PbMgF6 (R-3): theory against experiment

### Volume
| source | value | notes |
|---|---|---|
| r2SCAN+rVV10 | 13.1 Å³/atom | calculated |
| PBEsol+D3 | 13.11 Å³/atom | calculated |
| optB88-vdW | 13.5 Å³/atom | calculated |
| optPBE-vdW | 13.96 Å³/atom | calculated |
| SevenNet-0 (machine-learned potential) | 15.54 Å³/atom | calculated |
| HSE06 | 15.02 Å³/atom | calculated |
| PET-OMat-S (machine-learned potential) | 15.24 Å³/atom | calculated |
| r2SCAN | 13.74 Å³/atom | calculated |
| r2SCAN+U | 13.75 Å³/atom | calculated |
| r2SCAN+SOC | 13.71 Å³/atom | calculated |
| PBE | 15.37 Å³/atom | calculated |
| SevenNet-l3i5 (machine-learned potential) | 15.06 Å³/atom | calculated |
| PBEsol | 14.33 Å³/atom | calculated |
| lab | 13.88 Å³/atom | diffraction |

### Lattice constant a
| source | value | notes |
|---|---|---|
| r2SCAN | 5.184 Å | calculated |
| lab | 5.25 Å | - |

### Lattice constant c
| source | value | notes |
|---|---|---|
| r2SCAN | 14.16 Å | calculated |
| lab | 13.96 Å | LiSbF6 type, 298 K |